{"compound": "In4BAs2Sb3", "space_group": "R3m", "method": "GGA-PBE", "electronic density of states near the Fermi level (within about 0.2 eV) [states/eV per atom]": 0.089}
{"compound": "CeNi2Ga2", "space_group": "I4/mmm", "method": "GGA-PBEsol", "remark": "doubtful", "magnetic moment [μB per atom]": 0.11}
{"compound": "LiAu2", "space_group": "P-3m1", "method": "GGA-PBE", "remark": "without LO-TO splitting", "highest Γ-point phonon frequency [cm⁻¹]": 400}
{"compound": "CuNi2O3", "space_group": "I4/mmm", "method": "LDA", "magnetic moment [μB per atom]": 0.00}
{"compound": "Pb2AsVO6", "space_group": "P4/mmm", "method": "GGA-PBE", "magnetic moment [μB per atom]": 0.11}
{"compound": "Cd3Cu5O8", "space_group": "Imm2", "method": "PBE+D3(BJ)", "magnetic moment [μB per atom]": 0.06}
{"compound": "SiGe7", "space_group": "Pmm2", "system": "-0.5% biaxial strain in the (001) plane", "method": "GFN1-xTB (tight binding)", "atomic volume [Å^3/atom]": 23.9}
{"compound": "In4S3Se3", "space_group": "R32", "system": "-1.2% (10-10) biaxial strain", "method": "GGA-PBE", "energy relative to the unstrained structure [meV atom⁻¹]": 1.830, "average in-plane normal stress (+ tensile, − compressive) [GPa]": -0.993}
{"compound": "GeBi2Se2Te2", "system": "sheet, -2% in-plane uniaxial strain perpendicular to the shortest lattice vector", "method": "optB88-vdW", "remark": "doubtful: so small a gap may close between the k-points", "computed bandgap [eV]": 0.07}
{"compound": "BiSbAs2O10", "space_group": "P-1", "method": "GGA-PBE", "longest Bi bond length in the first coordination shell [Å]": 2.185}
{"compound": "TiNb2N3", "space_group": "P-3m1", "method": "GGA-PBE", "electronic density of states near the Fermi level (within about 0.2 eV) [states/eV per atom]": 0.428}
{"compound": "InAl2N3", "space_group": "P3m1", "system": "constrained to the GaAl2N3 lattice", "method": "GW (G₀W₀@PBE)", "computed smallest valence-to-conduction band gap at the same k-point [eV]": 2.666}
{"compound": "PbSnSTe", "space_group": "Pmm2", "system": "-1.5% biaxial strain in the (001) plane", "method": "MACE-MPA-0 (machine-learned potential)", "atomic volume [Å^3/atom]": 31.3}
{"compound": "CuInO2", "space_group": "P4mm", "method": "r2SCAN+rVV10", "electronic density of states near the Fermi level (within about 0.2 eV) [states/eV per atom]": 0.275, "average Fermi velocity [10⁵ m/s]": 5.897}
{"compound": "Tl2BrI", "space_group": "P4/mmm", "method": "GGA-PBE", "modulus of rigidity (Hill average) [GPa]": 5.44, "modulus of elasticity (Hill average) [GPa]": 14.84, "second-order elastic constant C11 [GPa]": 34.38, "second-order elastic constant C12 [GPa]": 9.97, "second-order elastic constant C13 [GPa]": 10.02}
{"compound": "cubic SrRuO3", "space_group": "Pm-3m", "method": "LDA", "remark": "not the ground state; doubtful", "magnetic moment [μB per atom]": 0.24, "expt.": "SrRuO3 (orthorhombic distorted perovskite (GdFeO3 type), Pnma): saturation moment per atom = 0.28 μB (high-field magnetization)"}
{"compound": "wurtzite LiF", "system": "under 6 GPa pressure", "method": "GGA-PBEsol", "enthalpy difference with respect to the B1 phase [meV atom⁻¹]": 65.26}
{"compound": "TiO2", "space_group": "P42/nmc", "method": "GW (G₀W₀@PBE)", "computed smallest valence-to-conduction band gap at the same k-point [eV]": 3.868, "expt.": "TiO2 (anatase, I41/amd): smallest direct gap = 3.5 eV"}
{"compound": "Pb2BiAsS6", "space_group": "C2/m", "method": "GGA-PBE", "density [g/cm3]": 5.889, "avg. NN distance rNN [Å]": 2.577, "a-axis lattice constant [Å]": 11.75, "b-axis length [Å]": 7.094, "unit cell dimension c [Å]": 7.088, "cell angle beta (conventional cell) [deg]": 121.8}
{"compound": "AgCrTaO4", "space_group": "P4322", "method": "PBE+U", "atomic volume [Å^3/atom]": 13.8}
{"compound": "HgZnS2", "space_group": "P3m1", "system": "at 2 GPa", "method": "Stillinger-Weber (force field)", "lowest Γ-point phonon frequency excluding acoustic modes (imaginary reported as negative) [cm⁻¹]": 80.83}
{"compound": "Ca2Pb3Si3", "space_group": "P-4m2", "method": "PET-MAD-S 1.6 (machine-learned potential)", "remark": "without LO-TO splitting", "highest Γ-point phonon frequency [cm⁻¹]": 212}
{"compound": "Pb2TiZrO6", "space_group": "I4mm", "method": "GGA-PBEsol", "ΔHf [eV per atom]": -2.49}
{"compound": "zinc blende VN", "space_group": "F-43m", "method": "GGA-PBEsol", "electronic density of states near the Fermi level (within about 0.2 eV) [states/eV per atom]": 1.045, "average Fermi velocity [10⁵ m/s]": 2.413, "energy difference ΔE vs. the rock salt (B1) structure [meV atom⁻¹]": 205.4}
{"compound": "WMo", "space_group": "Cmmm", "method": "GGA-PBE", "density [g/cm3]": 14.55, "avg. NN distance rNN [Å]": 2.742, "a-axis lattice constant [Å]": 3.174, "b-axis length [Å]": 4.499, "unit cell dimension c [Å]": 4.473, "average of the 8 shortest interatomic distances from the W site [Å]": 2.748}
{"compound": "Ir3ZnN", "space_group": "Pm-3m", "method": "WC", "computed bandgap [eV]": 0.00}
{"compound": "BaCr2Sb2O7", "space_group": "C2", "method": "PBE+U", "highest spin moment of any atom [μ_B]": 2.850}
{"compound": "SnSiO4", "space_group": "Cmmm", "method": "GW (G₀W₀@LDA)", "computed smallest valence-to-conduction band gap at the same k-point [eV]": 4.273}
{"compound": "rock salt SnAs", "space_group": "Fm-3m", "method": "GGA-PBEsol", "atomic volume [Å^3/atom]": 23.3}
{"compound": "Bi4Te3SSe2", "space_group": "Pm", "method": "PBE+D3(BJ)", "shortest bond length from Bi to its first coordination sphere [Å]": 2.741, "longest Bi bond length in the first coordination shell [Å]": 3.261}
{"compound": "Ba2CoMoO6", "space_group": "Fm-3m", "system": "under 4.5 GPa pressure", "method": "PBE+U", "electronic density of states near the Fermi level (within about 0.2 eV) [states/eV per atom]": 0.456, "DOS spin polarization near EF [%]": -100, "highest spin moment of any atom [μ_B]": 2.723, "expt.": "Ba2CoMoO6 (Fm-3m) at ambient pressure: ordered moment = 2 μB (for Co, 4 K, neutron diffraction)"}
{"compound": "Mn3Se2", "space_group": "P4mm", "method": "WC", "remark": "doubtful", "atomic volume [Å^3/atom]": 16.0}